Simulation summary

Task: estimate the DFT (r2SCAN) result for the (100) face of niobium oxide arsenate (space group P4/n, #85) (t_film = 6.6 Å).
Answer: VBM depth below vacuum 8.48 eV

Task: estimate the hybrid DFT (HSE06) result for substitutional phosphorus on the oxygen site (P_O) (site 2 of 3) in orthorhombic barium indate (site fraction 1/20).
Answer: computed maximum gap around the Fermi energy 1.470 eV, computed HOMO-LUMO gap 1.470 eV, net spin magnetization integrated over the cell 1 μ_B and maximum local spin moment 0.487 μ_B
Experiment gives Ba2In2O5 (Ima2) an optical gap of 2.94 eV (at an unstated temperature, by diffuse reflectance spectroscopy, on a polycrystal).

Q: What does r2SCAN+SOC give for a neutral niobium-on-magnesium antisite defect (Nb_Mg) in MgNb2Ir3 (space group P4/mmm, #123) (24 atoms/cell)?
A: The near-Fermi-level density of states (DOS, window half-width ≈ 0.4 eV) is 0.679 states/eV per atom.

Q: What does PET-MAD-S 1.6 (machine-learned potential) give for SnC3Si12 (space group Fmm2) (remark: doubtful: the cell and its end members may not have kept one structure)?
A: The alloy formation enthalpy from the P-4m2 parent compounds CSi3 and SnSi3 is 129.4 meV per atom.